Simulation summary

- thallium iodide TlI (Cmcm): PBE volume 42.5 Å³ per atom [expt.: volume 38.86 Å³/atom (diffraction)]
- lithium calcium cadmium oxide Li₄CaCdO₄ (P3̄m1): r2SCAN+rVV10 volume 10.2 Å³ per atom
- AgSrSF (P4/nmm): r2SCAN volume 18.8 Å³ per atom
- Mn3AsS2 (Immm): r2SCAN volume 17.5 Å³ per atom
- Li₂SiF₆ (P312): r2SCAN0 volume 9.5 Å³ per atom
- CsMnCrF6 (Imma): r2SCAN+U volume 16.3 Å³ per atom
- Rb2TcCl6 (Fm-3m): r2SCAN+rVV10 volume 26.7 Å³ per atom
- actinium thorium telluride Ac₂ThTe₄ (I4̄2d): r2SCAN+rVV10 volume 33.2 Å³ per atom